Calculated properties

Formula  Symmetry  Case  measured  Method  Remark  Result
La2Ti4PdRh3  Amm2  -  -  PET-MAD-S 1.6 (machine-learned potential)  -  θ_D^el 243.0 K
HfPd2Pt  P4/mmm  -  -  GGA-PBEsol  -  DOS within ~0.4 eV of E_F 0.334 states/eV per atom; highest Gamma-point phonon wavenumber of the calculated cell 221.6 cm-1; mixing energy relative to HfPd3 and HfPt3 in the Pm-3m structure -19.98 meV per atom
ordered In0.6Ga0.4P0.4Sb0.6  C2  -0.8% equibiaxial strain in (010)  -  MACE-MPA-0 (machine-learned potential)  -  lowest Γ-point phonon frequency excluding acoustic modes (imaginary reported as negative) 59.04 cm-1
In2Te  R-3m  -  -  MACE-MPA-0 (machine-learned potential)  -  mean atomic volume 33 Å³/atom
ZrLiAg  P4/nmm  -  -  GGA-PBEsol  -  out-of-plane (c-axis) ρλ product 18.40 10⁻¹⁶ Ω m²
S4Se2Sn2Zr  P3m1  under 1 GPa  -  r2SCAN+D3(BJ)  -  calculated direct band gap 1.505 eV
GaLa3Zn2  Cmmm  -  -  GGA-PBEsol  -  mean atomic volume 25 Å³/atom
AgAuIn3Sn  Pmm2  under 4.5 GPa  -  GAM  -  DOS within ~0.2 eV of E_F 0.374 states/eV per atom
As2BeMgP2Sn2  P1  +3% equibiaxial strain in (001)  -  HSE06 hybrid DFT  -  lattice parameter a 5.869 Å; cell parameter along the b axis 5.875 Å; c 6.947 Å; calculated density 4.150 g cm⁻³; mean nearest-neighbour (NN) spacing 2.378 Å; shortest Be nearest-neighbour distance 2.229 Å
CNNb2Ta2  P-3m1  -  -  r2SCAN meta-GGA  -  DOS within ~0.2 eV of E_F 0.375 states/eV per atom; direction-averaged ω_p 5.230 eV; basal-plane Drude plasma energy ħω_p 4.946 eV; bare c-axis plasma frequency ω_p,c 5.757 eV; orientation-averaged ρλ product 11.76 10⁻¹⁶ Ω m²; basal-plane ρλ 12.79 10⁻¹⁶ Ω m²
Ag2CaIn  P4/mmm  -  -  MS2  -  formation energy from the elements -0.2 eV per atom
Au2Cu4Pt  I4/mmm  -  -  MACE-MPA-0 (machine-learned potential)  -  formation energy from the elements 0.0 eV per atom
cubic O2Th  -  under 3 GPa  O2Th (fluorite (cubic), Fm-3m) at ambient pressure: band gap = 5.4 eV (single crystal, spectroscopic ellipsometry)  DD-RSH-CAM  -  calculated VBM–CBM gap 7.2 eV
HgMg4Se2Te3  R3m  -  -  r2SCAN meta-GGA  -  electron band mass 0.15 m₀
BiInS3  Cmc21  -  -  HSE06+D3(BJ)  without LO-TO splitting  highest optical phonon frequency at Γ 351 cm-1
orthorhombic LaInO3  Pnma  -2.25% uniaxial strain along [100]  unstrained LaInO3 (orthorhombic perovskite, Pnma): static permittivity = 23.7 (single crystal)  GGA-PBEsol  -  total (electronic + ionic) dielectric constant 27
C3TaV2W3  P3m1  -  -  GGA-PBEsol  -  DOS within ~0.2 eV of E_F 0.397 states/eV per atom; G_Hill 166.7 GPa; modulus of elasticity (Hill average) 419.0 GPa; C11 540.6 GPa; C12 137.6 GPa; C13 177.4 GPa
BLiTi  Cmcm  -  -  GGA-PBEsol  -  θ_D^el 504.1 K
TaGeSi  Fdd2  -  TaGeSi (phase not stated): band gap = 0 eV (metallic, no gap)  HSE03  -  calculated VBM–CBM gap 0.0 eV
Lu2TaNbSe8  P2  -  -  HSE06 hybrid DFT  -  average distance from Ta to its 6 nearest neighbors 2.566 Å; average distance from Nb to its 6 nearest neighbors 2.570 Å
BaNi2Si2Y  P4mm  -  -  r2SCAN meta-GGA  doubtful: it relaxed to a cell whose proportions differ from the given one's by over 8%  incompressibility 32 GPa
ordered Ge0.2Si0.8  I-4m2  under 1 GPa  -  HSE06 hybrid DFT  without LO-TO splitting  highest optical phonon frequency at Γ 516 cm-1
MnP-type GeNi  -  -1% equibiaxial strain in (001)  -  r2SCAN meta-GGA  without LO-TO splitting  highest optical phonon frequency at Γ 285 cm-1
BaInN  P4/nmm  -  -  PET-MAD-S 1.6 (machine-learned potential)  -  G_Hill 25.30 GPa; modulus of elasticity (Hill average) 65.31 GPa; C11 73.96 GPa; C12 37.41 GPa; C13 30.66 GPa; C33 133.9 GPa